Simulation summary

Within HSE06+D3(BJ), InGaO$_3$ (Cmc2$_1$, orthorhombic) is found to have a median energy of optical excitations of 10.61 eV.
The (110) surface of Ca2BiAs (P4/mmm) (10.0 Å film) was studied in hybrid DFT (HSE06), where its electron work function equals 3.85 eV.
H$_2$InPO$_5$(100) surface (P-1, triclinic) (10.4 Å film) was studied in HISS, where its electron affinity (EA) equals 4.01 eV.
Within AM05, a neutral fluorine monovacancy in BiSF (P6$_3$mc, hexagonal) (24-atom cell, from the pure elements) (remark: doubtful: it includes the strain energy of another functional's geometry) is found to have a defect formation energy of 4.00 eV.
Within SOGGA, MnRuNiAl (F-43m, cubic) is found to have a magnetic moment of 0.99 μ_B/atom.
Mercury-site gallium (site 3 of 3) in ordered Hg$_{0.375}$Zn$_{0.625}$S$_{0.75}$Se$_{0.25}$ (P3m1, trigonal) (1 in 9) was studied in SOGGA (remark: doubtful: it includes the strain energy of another functional's geometry), where its energy of substitution equals -0.31 eV.
Within HISS+SOC, AgGaTe$_2$(11-20) surface (R3m, rhombohedral) (8.9 Å film) is found to have an electron affinity (EA) of 4.14 eV.
Within DFT (r2SCAN), FeNi4Zn3 (P4/mmm) is found to have a heat of formation of -0.20 eV/atom.
Eu$_2$SiS$_4$ (P2$_1$/m, monoclinic) was studied in DFT-PBEsol, where its lattice constant a equals 6.445 Å, its b-axis length equals 6.428 Å, its lattice parameter c equals 7.900 Å and its β angle of the conventional unit cell equals 108.0 °. In experiments on it, a = 6.524, b = 6.591, c = 8.205 Å (100 K, diffraction, on the paper's own axes).
Within optB88-vdW, a neutral platinum monovacancy in BaPt$_4$In (F-43m, cubic) (24-atom cell, from the pure elements) (remark: doubtful: it includes the strain energy of another functional's geometry) is found to have a defect formation energy of 1.49 eV.
The (001) surface of Mg2Si (Pnma) (4.0 Å film) was studied in DFT-PBEsol, where its surface energy σ equals 0.77 J/m².
A neutral arsenic monovacancy (site 3 of 3) in Al$_6$PAs$_5$ (C2, monoclinic) (48-atom cell) was studied in DFT-PBEsol (remark: doubtful: the moment doesn't fit the electron count, so bands are partly filled on this k-mesh), where its total spin moment m$_s$ of the cell equals 0.889 μB and its largest local magnetic moment (spin contribution) equals 0.065 μB.
Within MACE-MPA-0 (machine-learned potential), cadmium-site mercury (4-fold site) in Cd$_2$OS (Pnma, orthorhombic) (1 in 16) (remark: doubtful: it relaxed to a cell whose proportions differ from the given one's by over 8%) is found to have an energy of substitution of 1.37 eV.
A neutral Te-on-Zn antisite (site 1 of 3) in Cd3Zn3S4Te2 (Cm) (36-atom cell) was studied in HISS+SOC, where its calculated largest spacing between adjacent energy levels near the Fermi level equals 1.627 eV and its calculated ε(lowest unoccupied) − ε(highest occupied) equals 1.627 eV.
Within DFT-PBEsol, a neutral platinum monovacancy in Mg$_8$Pt$_2$Bi$_3$ (Cmmm, orthorhombic) (26-atom cell, from the pure elements) is found to have a defect formation energy of 2.92 eV.
CuInGa$_3$(010) surface (P2$_1$/m, monoclinic) (3.9 Å film) was studied in r²SCAN+SOC (remark: doubtful), where its electronic DOS in a window of about ±0.2 eV centered on the Fermi energy equals 0.303 states/eV per atom.